Computed values

Experiment gives unstrained ZnO (P63mc) a volume of 11.90 Å³/atom (293 K, diffraction). When ZnO in F-43m, cubic ((110) in-plane biaxial strain of -1.6%) is calculated with vdW-DF2, the volume is 13 Å³ per atom.

We ran SevenNet-0 (machine-learned potential) on VWCN in Amm2 and found that its volume is 10 Å³ per atom.

We ran PET-OMAD-S (machine-learned potential) on ordered CuIn<sub>0.5</sub>Ga<sub>0.5</sub>Se<sub>2</sub> in I-4, tetragonal and found that its volume is 23 Å³ per atom.

When PbSb<sub>2</sub>SnO<sub>6</sub> in R3, rhombohedral is calculated with r²SCAN, the lowest optical phonon at the zone centre (negative if imaginary) is 52.53 cm⁻¹, the mean electronic relative permittivity is 4.006, the long-wavelength refractive index (mean over directions) is 2.002 and the birefringence (extraordinary less ordinary index) is -0.056.

We ran TASK on BaCrNiAs2 in I-4m2 (+3.6% biaxial strain in the (100) plane, other dimensions held) (remark: doubtful) and found that its density of states within about 0.2 eV of the Fermi level is 0.523 states/eV per atom, its spin polarisation near the Fermi level is 99.41 % and its largest spin moment on one atom is 3.496 μB.

When Heusler TiPd<sub>2</sub>Sn is calculated with PET-OMat-S (machine-learned potential), the lowest optical phonon at the zone centre (negative if imaginary) is 83.72 cm⁻¹.

We ran GGA-PBEsol on scheelite-type BaMoO4 in I41/a (-0.75% biaxial strain in the (001) plane) and found that its lowest optical phonon at the zone centre (negative if imaginary) is 73.28 cm⁻¹, its mean electronic relative permittivity is 3.681, its long-wavelength refractive index (mean over directions) is 1.919 and its birefringence (extraordinary less ordinary index) is -0.004.

In the lab, NaMgBO3 (C2/c) shows a volume of 10.02 Å³/atom (295 K, diffraction). We ran GGA-PBEsol on NaMgBO<sub>3</sub> in P-1, triclinic and found that its volume is 11 Å³ per atom.